| Compound | Symmetry | System | Functional | Remark | Result | expt. |
|---|---|---|---|---|---|---|
| ScVSn2 | Pmn21, orthorhombic | spin-paired calculation | PBEsol | - | lattice constant a 4.137 Å; b-axis lattice constant 7.180 Å; lattice constant c 5.470 Å; ρ 6.813 g/cm3; avg. NN distance r_NN 2.741 Å | - |
| TiSnS4 | - | sheet | PW91 | - | electron affinity (EA) 6.38 eV | - |
| wurtzite InN | P63mc | - | PET-MAD-S 1.6 (machine-learned potential) | - | lowest ω_opt(Γ) (< 0 if imaginary) 87.63 1/cm | - |
| Gd3AuCu2 | Fd-3m, cubic | - | PBE+U | - | magnetization M 3.84 μ_B/atom | - |
| TlKPb2I6 | P4/mmm, tetragonal | - | PBE | - | reciprocal of the direction-averaged inverse hole effective mass 0.107 mₑ | - |
| Li2Mn3VO8 | C2/m | - | PET-OMat-S (machine-learned potential) | - | mean atomic volume 10.7 A^3/atom | - |
| CsLuS2 | P63/mmc | -3% biaxial strain in the (0001) plane | TPSS | - | calculated bandgap energy 1.95 eV | - |
| TaNbRu2Co2 | Imm2, orthorhombic | uniaxial strain ∥ [010]: -1.5% | PBEsol | - | mean atomic volume 13.6 A^3/atom | - |
| Ti2Se | P-3m1, trigonal | - | PBE | doubtful: it includes the strain energy of another functional's geometry | formation energy from the elements -0.62 eV atom⁻¹ | - |
| BIBO (BiB3O6) | - | - | PBE | doubtful: it relaxed to a cell whose proportions differ from the given one's by over 8% | lowest ω_opt(Γ) (< 0 if imaginary) 109.6 1/cm; average electronic part of the relative permittivity 3.343; isotropically averaged refractive index n(λ → ∞) 1.828 | electronic permittivity = 3.3 (monoclinic, single crystal, along c, 300 K, polarized IR reflectivity), refractive index = 1.8111 (at 589 nm, middle principal value) |
| SiGa | I-4m2, tetragonal | - | PW91 | - | electronic density of states near the Fermi level (within about 0.2 eV) 0.404 states/eV per atom; average band velocity magnitude at E_F 12.04 10⁵ m/s | - |
| rock-salt SrSe | - | - | r²SCAN | - | B_0 45 GPa | bulk modulus = 46.7 GPa (298 K, isothermal) |